First-principles data

Compound  Space group  System  Method  Volume [Å³ per atom]  expt.
intermetallic WZnAl2  I4/mmm  -  DFT (LDA)  14  -
intermetallic Fe7Al2  P-3m1  biaxially strained by +1.2% in the (0001) plane  MACE-MPA-0 (machine-learned potential)  12  -
zirconium titanium sulfide (ZrTi3S8)  R-3m  -  DFT (PBEsol)  20  -
magnesium molybdenum nitride (Mg3MoN4)  Pmn21  -  PET-OMAD-S (machine-learned potential)  13  -
intermetallic Hg2GaAl  C2/m  -  DFT (LDA)  19  -
copper aluminum sulfide (CuAlS2)  P3m1  -  DFT (r2SCAN)  19  CuAlS2 (I-42d): volume = 18.57 Å³/atom (diffraction)
α-BaZrP2O8  C2/m  -  hybrid DFT (HSE06)  15  -
yttrium gold copper germanide (Y2AuCuGe2)  P3m1  -  vdW-DF3-opt2  20  -
PbSi5C6  C222  -  DFT (PBEsol)  11  -
intermetallic Mg4PtCu  I422  -  DFT (PBEsol)  18  -
titanium tantalum nitride (TiTaN)  P4/mmm  -  DFT (LDA)  12  -
Cr2Ir  Fd-3m  -  optPBE-vdW  13  -